Simulation summary

rock salt CoO, geometry optimized at the r²SCAN+U level by r2SCAN+U with independent particles and G0W0's gap, at 589 nm -> refractive index (RI) 2.47, linear birefringence 0.0551; vs experiment: refractive index 2.33 (B1, at 589 nm)
beryllonite (NaBePO4) by RPBE -> electronic dielectric constant 2.47
Zn3In2S6 (P3m1), based on the r²SCAN-rVV10 crystal structure by HSE06 -> calculated energy band gap 0.77 eV; vs experiment: band gap 2.8 eV (optical absorption)
Pb2MnO4 (P-42_1c) by optB88-vdW -> volume per atom 15.4 Å^3/atom; vs experiment: volume 14.98 Å³/atom (diffraction)
ilmenite-type MgTiO3 by HSEsol -> volume per atom 10.0 Å^3/atom; vs experiment: volume 10.25 Å³/atom (diffraction)
chalcopyrite ZnGeAs2 (I-42d) by RPBE -> formation energy per atom -0.14 eV per atom; vs experiment: formation enthalpy -73.2 kJ/mol
Na2WO4 (Fd-3m) by PBE+U -> formation energy per atom -2.25 eV per atom; vs experiment: formation enthalpy -1545 kJ/mol (reaction calorimetry)
rock-salt CrN (Fm-3m) by OFR2 -> orientation-averaged shear modulus G 178 GPa, Young's modulus of a randomly oriented polycrystal 438 GPa, isotropic Poisson ratio ν 0.230; vs experiment: Young's modulus 400 GPa (298 K); CrN (Fm-3m): Poisson's ratio 0.22 (film)